1. ordered Mg₀.₂₅Zn₀.₇₅O (P3m1, No. 156): PBE formation enthalpy -1.72 eV atom⁻¹
2. HfZrTi2Si8 (C222), +3.6% shear strain between [100] and [001]: PET-OMat-S (machine-learned potential) strain energy 5.477 meV/atom, shear stress component 3.138 GPa
3. Sn2Ge3Si3 (P3m1): MACE-MPA-0 (machine-learned potential) (remark: without LO-TO splitting) highest optical phonon frequency at Γ 379 cm⁻¹
4. L12 TiZn₃: LDA density of states within about 0.2 eV of the Fermi energy 0.774 states/eV per atom, mean magnitude of the group velocity on the Fermi surface 3.622 10⁵ m/s
5. Sr2PbO4 (Pbam): PBEsol length of lattice vector a 6.151 angstrom, lattice parameter b 10.09 angstrom, c 3.508 angstrom, mass per unit volume 6.812 g cm⁻³, mean NN distance 2.285 angstrom [observed: a = 6.155, b = 10.06, c = 3.498 Å (diffraction, on the paper's own axes)]
6. NbZrGe₂Si₈ (Amm2, No. 38): r²SCAN+SOC (remark: doubtful: it includes the strain energy of another functional's geometry) formation enthalpy 0.09 eV atom⁻¹
7. Mg2ZrTiS6 (R3), -3% uniaxial strain along [11-20]: PET-OMAD-S (machine-learned potential) cell volume per atom 19.4 Å^3/atom
8. NbVO5 (Cm), +0.8% biaxial strain in the (001) plane: rSCAN theoretical bandgap 1.87 eV